r²SCAN predicts that rhombohedral aluminum carbide (R3̄m) ((0001) in-plane biaxial strain of +1.5%) has a volume per atom of 12 Å³ per atom. As measured, unstrained Al4C3 (R-3m) has a volume of 11.42 Å³/atom (diffraction).
SevenNet-l3i5+D3(BJ) (machine-learned potential) gives ScInAlN₃ (Imm2) (uniaxially strained by +1.6% along [001]) a volume per atom of 11 Å³ per atom.
r²SCAN predicts that ordered ZnS₀.₂₅Se₀.₇₅ (P3m1) has a volume per atom of 22 Å³ per atom.
PBE gives Al6AsP2Sb3 (Cm) (+0.8% uniaxial strain along [001]) a volume per atom of 26 Å³ per atom.
Stillinger-Weber (force field) gives Cd₃Hg₂S₂Te₃ (Cm) a volume per atom of 30 Å³ per atom.
SevenNet-0 (machine-learned potential) gives Ni8GeSi7 (Pm) a volume per atom of 12 Å³ per atom.
PBE predicts that L12 TiAl3 (Pm-3m) has a volume per atom of 16 Å³ per atom.
PBEsol predicts that GaAlNP (P3m1) (-2.4% uniaxial strain along [11-20]) has a volume per atom of 15 Å³ per atom.
PET-MAD-S 1.6 (machine-learned potential) gives Ga2Hf3C4P (R3m) a volume per atom of 13 Å³ per atom.
PBE+U gives Gd2NiIn8 (P4/mmm) a volume per atom of 24 Å³ per atom.
PBEsol gives GaI₃O₉ (P6₃) a volume per atom of 14 Å³ per atom. As measured, it has a volume of 14.56 Å³/atom (290 K, diffraction).
PBE+D3(BJ) predicts that In₂GaAlSb₄ (P3m1) has a volume per atom of 32 Å³ per atom.
PBEsol gives Al4Sb3As (Amm2) a volume per atom of 27 Å³ per atom.
LDA gives Ti4HfCN4 (R3m) (-2.25% biaxial strain in the (0001) plane) a volume per atom of 9 Å³ per atom.
PBE+U gives Sr4MoVO8 (Cmmm) a volume per atom of 14 Å³ per atom.
PBEsol gives GaFeO3 (R-3) (-3% uniaxial strain along [1-100]) a volume per atom of 10 Å³ per atom.